DFT results

1. alpha-LiAlO2 (R-3m), -1.2% biaxial strain parallel to (0001): PET-MAD-S 1.6 (machine-learned potential) average volume per atom 7.8 Å³ per atom [lab value: unstrained LiAlO2 (P41212): volume 10.52 Å³/atom (diffraction)]
2. HfTi2V3N6 (C2/m), +2% [001] uniaxial strain: r2SCAN meta-GGA average volume per atom 9.6 Å³ per atom
3. Ag3Pt (Pm-3m), +0.75% biaxial strain in the (001) plane: EAM (force field) average volume per atom 16.0 Å³ per atom
4. PbSn9 (C2), 2 GPa: DFT (PBEsol) average volume per atom 26.4 Å³ per atom
5. TiSiC2 (P3m1), -0.8% [11-20] uniaxial strain: DFT (PBEsol) average volume per atom 11.6 Å³ per atom
6. InGa3Te2Se2 (P3m1), +2% [0001] uniaxial strain: r²SCAN+D3(BJ)-ATM average volume per atom 29.3 Å³ per atom
7. cristobalite-type BAsO4, -1.5% biaxial strain parallel to (001): PET-OMat-S (machine-learned potential) average volume per atom 11.8 Å³ per atom [lab value: unstrained BAsO4 (I-4): volume 11.26 Å³/atom (diffraction)]
8. Mo (Fm-3m): PBEsol+SOC average volume per atom 15.6 Å³ per atom [lab value: Mo (Im-3m): volume 15.57 Å³/atom (diffraction)]
9. TaWMo6 (Pm), +1% biaxial strain in the (001) plane: PET-OMAD-S (machine-learned potential) average volume per atom 15.8 Å³ per atom
10. 3R-MoS2 (R3m), +0.5% biaxial strain parallel to (0001): PET-MAD-S 1.6+D3(BJ) (machine-learned potential) average volume per atom 18.0 Å³ per atom [lab value: unstrained MoS2 (R3m): volume 17.61 Å³/atom (diffraction)]
11. Ga4Te3Se (P3m1): PBE+D3(BJ) average volume per atom 28.6 Å³ per atom
12. Cd4SeTe3 (P-4m2): r2SCAN meta-GGA average volume per atom 33.6 Å³ per atom
13. 1T-TaSe2, +2% biaxial strain parallel to (0001): r²SCAN+rVV10 average volume per atom 22.9 Å³ per atom [lab value: unstrained TaSe2 (P63/mmc): volume 21.75 Å³/atom (diffraction)]
14. CsCl-type YRh, 2 GPa: PW91 average volume per atom 19.8 Å³ per atom [lab value: YRh (Pm-3m) at ambient pressure: volume 19.77 Å³/atom (diffraction)]
15. Ga3Al3As5Sb (P3m1): GFN1-xTB (tight binding) average volume per atom 23.6 Å³ per atom
16. ZrTiV2N4 (P2/m), +2.4% biaxial strain parallel to (001): DFT-LDA (remark: doubtful) average volume per atom 9.6 Å³ per atom